Simulation summary

HfZr2C2 in P3m1
functional: PBEsol
ΔH_f: -0.79 eV/atom

C4F6 in R-3m
functional: PBEsol+D3(BJ)
remark: doubtful: it includes the strain energy of another functional's geometry
ΔH_f: -1.06 eV/atom

PbMg2ZnTe4 in Pmm2
functional: MS1
ΔH_f: -0.60 eV/atom

Cu3AsS4 in Pmn21
functional: PET-MAD-S 1.6 (machine-learned potential)
ΔH_f: -0.31 eV/atom
observed: formation enthalpy = -172.2 kJ/mol (powder, 298 K, EMF)

ZnSiO3 in R3c
functional: MACE-MPA-0 (machine-learned potential)
ΔH_f: -2.15 eV/atom
observed: ZnSiO3 (phase not stated): formation enthalpy = -294.6 kcal/mol (298 K)

Zr4Si4Te2SeS in Aem2
functional: MACE-MPA-0 (machine-learned potential)
remark: doubtful: it relaxed to a cell whose proportions differ from the given one's by over 8%
ΔH_f: -0.96 eV/atom

ScPt6Cd in P4/mmm
functional: SCAN+rVV10
ΔH_f: -0.74 eV/atom

GaAlAs2 in P63mc
functional: LDA
remark: doubtful: it includes the strain energy of another functional's geometry
ΔH_f: -0.17 eV/atom

VFe5Al2 in R-3m
functional: MACE-MPA-0 (machine-learned potential)
ΔH_f: -0.31 eV/atom

AgCu2PSe4 in I-42m
functional: vdW-DF3-opt1
ΔH_f: -0.10 eV/atom

Pb2MgZnTe4 in Pm
functional: MS2
remark: doubtful: it includes the strain energy of another functional's geometry
ΔH_f: -0.37 eV/atom

Ca4Cu8GaGeAs6 in I-42m
functional: HSE06
ΔH_f: -0.57 eV/atom